{"compound": "BaSrLaTaO₆", "space_group": "#8", "method": "SevenNet-0 (machine-learned potential)", "volume [Å³/atom]": 16.0}
{"compound": "YCuS₂", "space_group": "#166", "method": "PBEsol", "volume [Å³/atom]": 24.8, "experimental value": "YCuS2 (Pnma): volume 21.06 Å³/atom (diffraction)"}
{"compound": "La₆SiC₂I₆", "space_group": "#12", "system": "on the lattice of Y6SiC2I6", "method": "rev-vdW-DF2", "density of states within about 0.4 eV of the Fermi level [states/eV per atom]": 0.532}
{"compound": "Hf₃SnS₇Se", "space_group": "#156", "method": "MACE-MPA-0+D3(BJ) (machine-learned potential)", "formation energy [eV/atom]": -1.37}
{"compound": "LaYO₂Te", "space_group": "#107", "system": "-2.4% biaxial strain in the (001) plane", "method": "BLYP", "calculated band gap [eV]": 1.76}
{"compound": "XeF₂", "space_group": "#139", "method": "r²SCAN+D3(BJ)", "volume [Å³/atom]": 20.9}
{"compound": "HfCo₂Ni₂Ga₃", "space_group": "#115", "method": "r2SCAN", "formation energy [eV/atom]": -0.34}
{"compound": "InGa₅AsSb₅", "space_group": "#156", "method": "SevenNet-l3i5 (machine-learned potential)", "volume [Å³/atom]": 29.5}